DFT results

| crystal | case | functional | calculated bandgap [eV] | expt. |
|---|---|---|---|---|
| theta-alumina | shear strain of +2.25% between the [100] and [010] directions | HSE06 | 6.6 | unstrained Al2O3 (θ, C2/m): band gap = 7.4 eV |
| corundum-type indium sulfide | +0.75% uniaxial deformation along [0001] | r²SCANh | 1.6 | unstrained In2S3 (beta, tetragonal, I41/amd): band gap = 2.0 eV (single crystal, optical absorption) |